Computed values

At the rVV10 level, the Cl(S) defect (site 2 of 3) in W2S3Se [No. 1] (1-in-18 replacement) shows a substitution energy of 1.4 eV.
At the PBEsol level, the Pd(Rh) defect in La5Rh2In [No. 69] (1-in-8 replacement) shows a density of states within about 0.4 eV of the Fermi level of 1.055 states/eV per atom.
At the HSE12s level, the (10-10) surface plane of Ca2YGa6 [No. 191] (thickness t = 19.0 Å) (remark: doubtful: it includes the strain energy of another functional's geometry) shows a surface energy of 1.0 J/m².
At the r2SCAN level, RhAuP2O8 [C2/m] shows a lattice constant a of 7.977 Å, a lattice constant b of 5.198 Å, a lattice constant c of 6.930 Å, a density of 5.680 g/cm³, a mean distance to the nearest neighbour of 1.610 Å and a mean distance from Au to its 2 nearest neighbours of 2.000 Å.
According to BEEF-vdW, Pt substituting for Ni in NiCo2O4 [I41/amd] (1 in 4) (remark: doubtful: it includes the strain energy of another functional's geometry) has a substitution energy of 2.9 eV.
At the r2SCAN level, the (010) surface plane of K2VCl3F [No. 71] (thickness t = 9.8 Å) (remark: not the ground state) shows a net magnetic moment of 0.4 μB per atom.
According to LDA, the (11-20) surface of Ti4C2SSe [P-6m2] (6.4 Å film) has a work function of 4.3 eV.
At the SCAN+rVV10 level, rhombohedral bismuth ferrite [No. 161] shows a largest spin moment on one atom of 3.952 μB. Measurements on BiFeO3 (R3c) find an ordered moment of 3.9 μB (for Fe, give or take 0.2, including the spin that spreads onto neighbouring oxygen, at 5 K, by inelastic neutron scattering, on a single crystal).
According to SCAN+rVV10, CdMg2O3 [Cmc21] (remark: doubtful) has a hole mass (harmonic mean over directions) of 1.274 m_e.
At the LDA level, the (010) surface plane of IrSiTe [No. 14] (thickness t = 6.3 Å) shows an ionization potential of 5.0 eV.
According to PBEsol, the (10-10) surface of SrCa2O3 [P-3m1] (9.0 Å film) has an ionization potential of 2.9 eV.
According to GW (G0W0@r2SCAN), Ag2Al2SSe3 [C2] has a calculated band gap of 2.6 eV.
At the PBEsol+SOC level, the (001) surface of HfPo [Fm-3m] (11.9 Å film) (remark: doubtful: it includes the strain energy of another functional's geometry) shows a surface energy of -1.0 J/m².
According to HSE06, lanthanum indate (LaInO3) [No. 11] has a calculated widest gap near the Fermi level of 3.865 eV and a calculated gap between filled and empty levels of 3.865 eV.
At the r2SCAN level, Sc4Rh5In [P4/mmm] shows a lattice constant a of 3.223 Å, a lattice constant c of 15.89 Å, a density of 8.142 g/cm³, a mean distance to the nearest neighbour of 2.765 Å and a shortest distance between two atoms of 2.749 Å.
According to r2SCAN-L, the (010) surface of V4Rh [C2/m] (8.3 Å film) has a work function of 4.5 eV.